DFT results

monoclinic Bi2SSeTe (space group C2/m, No. 12); SevenNet-0 (machine-learned potential) (remark: doubtful: it includes the strain energy of another functional's geometry); ΔHf -0.35 eV atom⁻¹
orthorhombic LiLaSn2 (space group Cmcm, No. 63), (001) slab, 11.3 Å film; PBEsol; surface energy per unit area 0.75 J m-2
Ga2AlB2As5 (space group Cm); HISS; calculated band-gap energy 1.38 eV
LuFe4B (space group P6/mmm), neutral Lu vacancy (20-fold site), 36-atom cell; r²SCAN; avg. 1NN radial relaxation around the defect (+ outward, − inward) -0.021 Å; maximum atomic displacement in the host lattice 0.113 Å
HfNbWC3 (space group P3m1), (11-20) surface, 7.9 Å film; r²SCAN; mean nearest-neighbour distance 2.093 Å; separation of the film's two opposite outermost atomic planes 6.471 Å; smallest interatomic separation 1.988 Å
orthorhombic MoP2 (space group Cmc21, No. 36); PBEsol; volume per atom 14.4 Å^3/atom
orthorhombic ordered PbS0.8Te0.2 (space group Immm, No. 71), v_Pb[0] center (site 1 of 3), 30-atom cell; r²SCAN+rVV10; calculated max. energy gap near EF 0.946 eV; calculated gap between the highest occupied and lowest unoccupied levels 0.000 eV
tetragonal Y4RuPt3 (space group P4/mmm, No. 123), (110) slab, 9.7 Å film; optPBE-vdW (remark: doubtful); D(E) averaged from about 0.2 eV below to about 0.2 eV above EF 0.603 states/eV per atom
Y3GeTe2 (space group P-3m1); PBEsol; D(E) averaged from about 0.4 eV below to about 0.4 eV above EF 0.326 states/eV per atom
hexagonal ScPtNiGa (space group P-6m2, No. 187), (11-20) slab, 4.1 Å film; BEEF-vdW (remark: doubtful: it includes the strain energy of another functional's geometry); surface energy per unit area 1.36 J m-2
monoclinic CdSbO2Cl (space group P21/m, No. 11), (010) slab, 6.0 Å film; r²SCAN; surface energy per unit area 0.54 J m-2
TaIrSi (space group Pnma), Ag substituting for Ta, 6.25% Ag; HSE06; D(E) averaged from about 0.4 eV below to about 0.4 eV above EF 0.235 states/eV per atom
trigonal Rb3HCl2 (space group P-3m1, No. 164), (10-10) slab, 11.7 Å film; mBEEF; ionization potential (IP) 3.86 eV
Zn3GaO4 (space group I-42m), neutral Ga vacancy, 32-atom cell; r²SCAN; D(E) averaged from about 0.4 eV below to about 0.4 eV above EF 0.047 states/eV per atom
rhombohedral YNi4GaAl2 (space group R-3m, No. 166), (11-20) slab, 8.0 Å film; LDA; D(E) averaged from about 0.2 eV below to about 0.2 eV above EF 0.608 states/eV per atom
B1 InN; rSCAN; volume per atom 12.6 Å^3/atom [measured: InN (P63mc): volume 15.39 Å³/atom (diffraction)]